hybrid DFT (HSE06) run on ordered GaP0.8As0.2 (space group R3m, no. 160) finished: theoretical Eg (direct) = 2.123 eV, harmonic average of the effective mass of holes over crystal directions = 0.232 m_e; vs experiment: GaP0.8As0.2 (alloy, F-43m): smallest direct gap 2.44 eV (polycrystal, 1e+17 carriers per cm³, 300 K, electroreflectance)
GW (G0W0 from r2SCAN) run on MgY2SnN4 (space group I-42m, no. 121) finished: theoretical Eg (direct) = 2.852 eV
DFT-LDA run on BaHfAs2O8 (space group C2/m, no. 12) finished: theoretical Eg (direct) = 4.141 eV
DFT-LDA run on ordered Ga0.5Al0.5S (space group P-6m2, no. 187) finished: theoretical Eg (direct) = 2.081 eV
hybrid DFT (HSE06) run on Na3In2GaO6 (space group P-31m, no. 162), uniaxially strained by -1% along [0001] finished: theoretical Eg (direct) = 3.936 eV
TASK run on yttrium tantalate (space group I41/amd, no. 141), at the lattice parameters of YVO4 finished: theoretical Eg (direct) = 6.058 eV; vs experiment: unstrained YTaO4 (C2/c): band gap 5.0 eV (transmittance)
GW (G0W0 from r2SCAN) run on B3 magnesium telluride, at the lattice parameters of MnTe finished: theoretical Eg (direct) = 4.227 eV; vs experiment: unstrained MgTe (F-43m): band gap 3.6 eV
DFT-LDA run on SrPb2Se3 (space group P-3m1, no. 164) finished: theoretical Eg (direct) = 0.879 eV